Compound & Symmetry & Case & Method & Remark & Cell volume per atom [Å3/atom] & measured \\
\hline
C3S8 & P-1 & - & r²SCAN+D3(BJ) & - & 20.5 & volume = 20.98 Å³/atom (diffraction) \\
CaZn$_{5}$O$_{6}$ & No. 156 & - & r2SCAN meta-GGA & - & 12.7 & - \\
InSeS & No. 14 & - & PET-MAD-S 1.6 (machine-learned potential) & - & 26.3 & - \\
B19 VPt & - & at 2.5 GPa & PET-OMAD-S (machine-learned potential) & - & 13.6 & VPt (P4/mmm) at ambient pressure: volume = 14.08 Å³/atom (diffraction) \\
Ni$_{2}$Ag$_{2}$In$_{5}$Bi & No. 156 & (0001)-plane biaxial strain: +3% & HSE06 hybrid DFT & - & 21.7 & - \\
CoNiAgCu & No. 25 & -1% [001] uniaxial strain & GGA-PBEsol & - & 12.3 & - \\
BaCu$_{2}$Al & No. 166 & - & r2SCAN meta-GGA & - & 23.0 & - \\
tin dioxide & No. 87 & - & GGA-PBEsol & - & 15.2 & SnO2 (P42/mnm): volume = 11.91 Å³/atom (diffraction) \\
β-Ti3Au & Pm-3n & - & MACE-MPA-0 (machine-learned potential) & - & 16.5 & volume = 16.54 Å³/atom (diffraction) \\
LaCoZn3 & Pm-3m & - & GGA-PBEsol & - & 18.8 & - \\
Si$_{5}$Ge$_{6}$C & No. 6 & at 6 GPa & GFN1-xTB (tight binding) & - & 20.0 & - \\
C14H8Se2 & P21/c & - & HSE06+D3(BJ) & - & 11.4 & volume = 12.07 Å³/atom (298 K, diffraction) \\
ordered Ba$_{0.5}$Ca$_{0.5}$CdBi$_{2}$ & No. 74 & - & r2SCAN meta-GGA & - & 32.3 & - \\
LaNiAl & No. 189 & (0001)-plane biaxial strain: +1.6% & PET-OMAD-S (machine-learned potential) & - & 19.6 & - \\
PtRhCo$_{8}$ & No. 83 & (001)-plane biaxial strain: +1% & GGA-PBEsol & - & 11.4 & - \\
fct CoPt & - & (001)-plane biaxial strain: -0.75% & GGA-PBEsol & - & 12.8 & unstrained CoPt (P4/mmm): volume = 13.34 Å³/atom (diffraction) \\
ordered Sb$_{3}$Te$_{0.5}$Se$_{1.5}$ & No. 6 & (100)-plane biaxial strain: +1.2% & CHGNet 0.3.0 (machine-learned potential) & - & 30.9 & - \\
CoPt$_{2}$Ni$_{3}$GeSi$_{5}$ & No. 25 & - & r2SCAN meta-GGA & - & 12.7 & - \\
Ti2RhAl5 & C2/m & - & HSE06 hybrid DFT & - & 15.4 & - \\
Au2Bi2O2SSe & P4mm & - & DFT-LDA & - & 17.5 & - \\
Ag$_{2}$CuPbSe$_{4}$ & No. 82 & - & SevenNet-l3i5 (machine-learned potential) & - & 27.1 & - \\
NiTa$_{2}$Cl$_{12}$ & No. 2 & -3.6% [100] uniaxial strain & rVV10 & - & 23.3 & - \\
BiInF$_{6}$ & No. 148 & - & PET-MAD-S 1.6 (machine-learned potential) & - & 16.3 & - \\
CrMg$_{3}$ & No. 139 & - & GGA-PBEsol & - & 19.9 & - \\
MgK$_{2}$SiSe$_{4}$ & No. 121 & - & DFT-LDA & - & 29.9 & - \\
Nb$_{4}$Ge$_{4}$BiSb$_{3}$ & No. 107 & - & r2SCAN meta-GGA & - & 19.4 & - \\
Zr$_{2}$NbB$_{6}$ & No. 166 & - & GGA-PBEsol & - & 9.7 & - \\
LaAlTa$_{2}$O$_{8}$ & No. 82 & - & GGA-PBEsol & - & 11.4 & - \\
ordered Cd$_{0.5}$Hg$_{0.5}$S$_{0.5}$Te$_{0.5}$ & No. 156 & (11$\bar{2}$0)-plane biaxial strain: +1% & PET-MAD-S 1.6 (machine-learned potential) & - & 30.6 & - \\
Ba$_{2}$HfTaO$_{6}$ & No. 123 & - & r2SCAN meta-GGA & - & 14.1 & - \\
Sr$_{2}$HgPAs & No. 36 & - & GGA-PBEsol & - & 27.1 & - \\
Cu2B2SSe3 & C2 & C2 order with 42% unlike pairs & GGA-PBEsol & doubtful: it relaxed to a cell whose proportions differ from the given one's by over 8% & 15.8 & - \\